[DFT-PBE] K2Ca(CO3)2 (R-3m): formation energy = -2.02 eV per atom
[PET-OMATPES (a learned potential that was trained on r2SCAN), at its own relaxed structure and not DFT's] 1T-S2Ti: formation energy = -1.49 eV per atom; vs expt.: formation enthalpy -407.1 kJ/mol (hexagonal, 298 K)
[vdW-DF2] GaNTi2 (P63/mmc): formation energy = -1.08 eV per atom
[DFT (r2SCAN)] NiPS3 (C2/m): formation energy = -0.42 eV per atom
[HSE06+D3] CdI2-type Br2Co (remark: D3 may have made this false): formation energy = -0.95 eV per atom; vs expt.: formation enthalpy -221 kJ/mol (298 K)
[r2SCAN+D3] Cu3LiS4Ti (P-43m): formation energy = -0.95 eV per atom
[PET-MAD (a learned potential that was trained on r2SCAN), at its own relaxed structure and not DFT's] Cu3Au-type Cu3Pd: formation energy = -0.10 eV per atom
[DFT-PBEsol] chalcopyrite CuFeS2: formation energy = -0.36 eV per atom; vs expt.: formation enthalpy -45.5 kcal/mol (298 K)
[revPBE+D3] alpha-BeCl2 (Ibam): formation energy = -1.44 eV per atom; vs expt.: formation enthalpy -494 kJ/mol, or -1.71 eV/atom (SiS2 type)
[revPBE+D3] BaNaO9P3 (P212121): formation energy = -2.37 eV per atom
[optB88-vdW] TiCl4 (P21/c): formation energy = -1.83 eV per atom
[optB88-vdW] In2Na2S6Si (Cc): formation energy = -0.92 eV per atom
[DFT (r2SCAN)] Sc2Co (I4/mcm): formation energy = -0.13 eV per atom; vs expt.: formation enthalpy -80.09 kJ/mol, or -0.2767 eV/atom (powder, direct synthesis calorimetry)
[r2SCAN+rVV10] triclinic CuWO4 (P-1): formation energy = -1.83 eV per atom; vs expt.: formation enthalpy -1105 kJ/mol (298 K)
[MS2] AlCCr2 MAX phase (P63/mmc): formation energy = -0.08 eV per atom
[r2SCAN+D4] CaP2Zn2 (P-3m1): formation energy = -0.84 eV per atom